DFT results

Ru3RhSn8 in P422 was studied in SevenNet-0 (machine-learned potential), where its incompressibility equals 106 GPa.
Hg2SnGeAs4 in I-42m was studied in HSE, where its computed band gap equals 0.00 eV.
NaAgHgGeSSe3 in P1 was studied in HSE, where its frequency of the lowest Γ-point optical mode (negative values denote imaginary frequencies) equals 27.62 1/cm.
La3YC8 in Immm was studied in r²SCAN, where its atomic volume equals 16.4 Å^3/atom.
LaAgMo2O8 in I-4 (at 15 GPa) was studied in r²SCAN, where its atomic volume equals 12.2 Å^3/atom.
Within MS2, MgZn2SSe2 in I-4m2 (remark: doubtful: it includes the strain energy of another functional's geometry) is found to have a ΔE_f of -0.92 eV atom⁻¹.
Ge3Si2C in P3m1 was studied in r²SCAN, where its unit cell dimension a equals 3.718 angstrom, its lattice parameter c equals 9.111 angstrom, its ρ equals 4.355 g/cc, its mean nearest-neighbour (NN) spacing equals 2.163 angstrom, its minimum distance from Ge to its nearest neighbors equals 2.232 angstrom and its distance from Ge to its farthest first-shell neighbor equals 2.431 angstrom.
Within r²SCAN, Rb2InBiBr5Cl in P1 is found to have a ΔE_f of -1.45 eV atom⁻¹.
TaNbCo in Fmmm was studied in GGA-PBEsol, where its bulk resistivity at room temperature equals 40.2 μΩ·cm.
Within EV93, Cd2ZnSeTe2 in P3m1 (remark: doubtful) is found to have an average high-frequency dielectric constant of 7.313 and a long-wavelength refractive index n_∞ averaged over polarisation directions of 2.704.
Cd3Zn2Se2Te3 in Imm2 was studied in SevenNet-0 (machine-learned potential) (remark: without LO-TO splitting), where its ω_max(Γ) equals 178 1/cm.
1T-platinum disulfide was studied in HSE06+D3(BJ), where its computed band gap equals 1.14 eV. When PtS2 (P-3m1) is measured, the band gap is 0.95 eV (layer-type structure).
TiMo5Ir2 in P-4m2 was studied in MACE-MPA-0 (machine-learned potential) (remark: without LO-TO splitting), where its ω_max(Γ) equals 226 1/cm.
AuCuZn2 in Pmmn was studied in vdW-DF2, where its atomic volume equals 16.6 Å^3/atom. Experimentally, AuCuZn2 (Fm-3m) has a volume of 14.38 Å³/atom (diffraction).
ordered Al0.75In0.25Sb in P-43m was studied in B3PW91 (remark: doubtful: it includes the strain energy of another functional's geometry), where its energy of mixing ΔE_mix (reference states: InSb and AlSb, both in space group F-43m) equals 5.910 meV/atom.
Within HSE, HfVTi2N4 in Pmmm (remark: doubtful: it includes the strain energy of another functional's geometry) is found to have a ΔE_f of -1.59 eV atom⁻¹.